Computed values

compound; symmetry; system; functional; remark; result; experimental value
HfTiO4; -; (100) film, about 8 Å thick, with Se for the outermost O; DFT (r2SCAN); -; computed Eg (direct) 2.996 eV; -
(1 0 1)-oriented cupric oxide surface; P42/mmc; d_slab = 7.7 Å; revPBE+D3(BJ); doubtful: it includes the strain energy of another functional's geometry; surface energy per unit area 1.21 J/m2; -
hafnium titanium sulfide (Hf4TiS10); C2/m; -; DFT-LDA; -; computed energy band gap 0.29 eV; -
SnPb3O4; I4mm; sheet, 1 layer; HSE06@PBE; doubtful; ionization potential (IP) 4.96 eV; -
orthorhombic MgGeN2; Pna21; (100) surface, 8.3 Å film; PW91; doubtful: it includes the strain energy of another functional's geometry; surface energy per unit area 1.72 J/m2; -
yttrium aluminum silicide (YAl2Si2); P-3m1; (11-20) facet, d_slab = 10.4 Å; WC; -; work function 4.02 eV; -
CaF2-type cobalt disilicide; -; neutral interstitial Si, supercell of 24 atoms, under cobalt-rich conditions; DFT-LDA; -; formation energy E_f 2.95 eV; -
ZrTiSiGe; Pm; neutral Ti vacancy (site 4 of 4), 32-atom cell; DFT (PBEsol); -; density of states within about 0.4 eV of the Fermi energy 0.443 states/eV per atom; -
TaMoSe4; Cm; sheet, 2 layers; DFT (PBE); -; work function 5.42 eV; -
(0 0 1)-oriented rock-salt lead sulfide surface; Fm-3m; d_slab = 14.6 Å; GLLB-SC; -; computed energy band gap 1.40 eV; bulk PbS (Fm-3m): band gap = 0.41 eV (powder, diffuse reflectance)
(11-20)-oriented α-lithium gallate surface; R-3m; d_slab = 5.8 Å; WC; doubtful: it includes the strain energy of another functional's geometry; surface energy per unit area 1.78 J/m2; -
O2 Sc2 Se1; I4/mmm; -; DFT (PBE); -; "elastic stiffness c44 2.68 GPa; VRH Poisson's ratio 0.369"; -
Al4 B1 Ga1 In2 N8; Cm; -; DFT (PBE); doubtful: it includes the strain energy of another functional's geometry; formation energy referenced to the Pm phases of InGaAl2N4 and InBAl2N4 22.74 meV atom⁻¹; -
magnesium zinc oxide (Mg3Zn2O5); C2/m; Cu atom occupying a Zn lattice site, 1 out of 6; DFT (PBE); -; "total spin magnetic moment of the cell 0.999 Bohr magnetons; maximum spin magnetic moment on a single atom 0.587 Bohr magnetons"; -
rutile MoO2; P42/mnm; (001) surface, 4.8 Å film; DFT (PBEsol); doubtful: it includes the strain energy of another functional's geometry; surface energy per unit area 1.34 J/m2; -
titanium vanadium silicide (TiVSi4); F222; -; DFT-LDA; -; density of states within about 0.4 eV of the Fermi energy 0.353 states/eV per atom; -